PBE0+SOC run on CdIn₄P₄Se [R3m], +1.2% shear deformation between [11̄00] and [112̄0] finished: calculated band gap E_g = 1.8 eV
HSE06 run on TiN [P-6m2], on the lattice of MoN finished: calculated band gap E_g = 0.0 eV [measured: unstrained TiN (phase not stated): band gap = 0 eV (metallic, no gap)]
HSE06 run on lithium silver strontium arsenide (LiAg₃Sr₄As₄) [I4̄2m] finished: calculated band gap E_g = 0.6 eV
PBEsol run on MgBiS₂I [C2/m] finished: calculated band gap E_g = 1.7 eV
PBEsol run on yttrium gallium hydride (YGaH₆) [R3̄m], -1% biaxial strain parallel to (0001) finished: calculated band gap E_g = 0.0 eV
PBE0 run on MgCd₂SeSTe [Cm] finished: calculated band gap E_g = 2.7 eV
HISS+SOC run on titanium mercury chloride (Ti₂HgCl₄) [C2/m], pressure: 0.5 GPa finished: calculated band gap E_g = 0.5 eV
M06-SX run on calcium aluminum selenide (Ca₂Al₂Se₅) [P3̄m1] finished: calculated band gap E_g = 2.1 eV
HSE06 run on MgCdSTe [R3m], +2% equibiaxial strain in (0001), other strain components zero finished: calculated band gap E_g = 1.6 eV
HSE06+D3 run on 1T-hafnium(IV) selenide, +1.5% shear deformation between [11̄00] and [0001] finished: calculated band gap E_g = 1.1 eV [measured: unstrained HfSe2 (1T octahedral layered, P-3m1): band gap = 1.13 eV]
HSE06 run on VWRhPt intermetallic [Pmmm], +3% shear deformation between [100] and [001] finished: calculated band gap E_g = 0.0 eV
HISS+SOC run on Sr₂Mg₂HfScPt₄ [C222] finished: calculated band gap E_g = 0.0 eV
HSE06 run on CsOsF6 [R-3], -3% uniaxial strain along [1-100] finished: calculated band gap E_g = 3.7 eV
HSE06 run on CuRhS2 [P-3m1] finished: calculated band gap E_g = 0.9 eV
PBEsol run on strontium indium rhodium oxide (Sr₂InRh₃O₈) [R3m] finished: calculated band gap E_g = 1.2 eV
PBEsol run on VMnZn intermetallic [I4mm] finished: calculated band gap E_g = 0.0 eV
HSEsol run on In₃Ga₂As₄P [Cm] finished: calculated band gap E_g = 0.8 eV
HSE12s run on RuAl₃ intermetallic [Pm3̄n] finished: calculated band gap E_g = 0.0 eV
PBEsol+DMFT run on hafnium titanium aluminum carbide (Hf₃TiAl₂C₂) [P3m1] finished: calculated band gap E_g = 0.0 eV
HLE17 run on Li2AgAsS4 [I-42m] finished: calculated band gap E_g = 1.9 eV
HISS run on Sr₅Ga intermetallic [P4/mmm], fixed Ca₅Ga cell finished: calculated band gap E_g = 0.0 eV
HSE06 run on BaNbNO₂ [P4mm], fixed SrNbNO₂ cell finished: calculated band gap E_g = 2.8 eV [measured: unstrained BaNbNO2 (perovskite, Pm-3m): band gap = 1.7 eV]
PBEsol run on Li₂RhIn intermetallic [F4̄3m], fixed Li₂AgIn cell finished: calculated band gap E_g = 0.0 eV
HSE06 run on Cu₂AlBSe₄ [I4̄], [001] axis strained uniaxially by -3% finished: calculated band gap E_g = 2.5 eV